{"compound": "RuCo₄Ni₃", "space_group": "Pmmm", "method": "MS0", "magnetic moment [μB/atom]": 1.18}
{"compound": "ScCr₂AlO₆", "space_group": "R3", "system": "under uniaxial strain of +1.6% in the [0001] direction", "method": "DFT (PBEsol)", "magnetic moment [μB/atom]": 0.60}
{"compound": "Ti₄Co₈Sn₃Si", "space_group": "R3̄m", "system": "using the Mn₄Co₈Sn₃Si cell parameters", "method": "DFT (PBEsol)", "magnetic moment [μB/atom]": 0.47}
{"compound": "Mg₂MnWO₆", "space_group": "P2₁/c", "method": "AK13", "magnetic moment [μB/atom]": 0.50}
{"compound": "HNiOCl", "space_group": "Cm", "system": "FM configuration", "method": "PBEsol+SOC", "magnetic moment [μB/atom]": 0.50}
{"compound": "Ca2CrO3Br", "space_group": "P4/nmm", "method": "HSE12", "remark": "not the ground state", "magnetic moment [μB/atom]": 0.43}
{"compound": "TaV₂MoO₆", "space_group": "R3", "system": "+1.6% biaxial strain parallel to (0001), zero out-of-plane strain", "method": "DFT (PBEsol)", "remark": "doubtful: the cells may differ in a second way, such as a distortion that only some of them made, so their differences needn't come from the stated change", "magnetic moment [μB/atom]": 0.31}
{"compound": "CrPt₃", "space_group": "P6₃/mmc", "system": "FM configuration", "method": "AM05", "magnetic moment [μB/atom]": 0.59, "experimental value": "CrPt3 (Pm-3m): net moment 0.63 μB/atom (from the magnetisation, on an annealed alloy)"}
{"compound": "VNi", "space_group": "Pm3̄m", "method": "DFT (r2SCAN)", "magnetic moment [μB/atom]": 1.22}
{"compound": "Sr₃LaRuZnO₈", "space_group": "Amm2", "system": "ε_biax = +0.8% in the (100) plane", "method": "hybrid DFT (HSE06)", "magnetic moment [μB/atom]": 0.21}
{"compound": "CeFeSi", "space_group": "P4/nmm", "method": "DFT (PBEsol)", "magnetic moment [μB/atom]": 0.06}
{"compound": "Ir₄CoAl₅", "space_group": "P4/mmm", "system": "ε_biax = +1.2% in the (001) plane", "method": "DFT (r2SCAN)", "magnetic moment [μB/atom]": 0.05}
{"compound": "Mn₂AlB₂ MAB phase", "space_group": "Cmmm", "system": "ε_biax = +2.4% in the (100) plane", "method": "HISS", "remark": "doubtful: the cells may be in different spin or electronic states, so their differences needn't come from the stated change", "magnetic moment [μB/atom]": 1.18}
{"compound": "Cu₃MnSe₂S₂", "space_group": "Cmm2", "method": "DFT (r2SCAN)", "magnetic moment [μB/atom]": 0.25}
{"compound": "UPtSn", "space_group": "P6̄2m", "system": "under uniaxial strain of +0.5% in the [11̄00] direction", "method": "hybrid DFT (HSE06)", "magnetic moment [μB/atom]": 1.04}
{"compound": "CaFe4Sb12", "space_group": "Im-3", "system": "spins alternating (110) planes", "method": "SCAN", "magnetic moment [μB/atom]": 0.00}